Simulation summary

Task: estimate the PBE+U result for K3Mn2O4 [Fddd, #70].
Answer: maximum spin magnetic moment on a single atom 4.300 μ_B

Task: estimate the PBE+D2 result for MnPSe3 (manganese selenophosphate) [C2, #5].
Answer: maximum spin magnetic moment on a single atom 2.394 μ_B
Experimentally, MnPSe3 (layered rhombohedral, R-3) has an ordered moment of 4.666 μB (powder, for Mn, 15 K, neutron magnetic PDF).

Task: estimate the PBE+U result for Ag2NiV3O8 [R-3m, #166].
Answer: maximum spin magnetic moment on a single atom 1.770 μ_B

Q: What does DFT-PBE give for Co3Ni11As4P3 [P-6]?
A: The maximum spin magnetic moment on a single atom is 0.000 μ_B.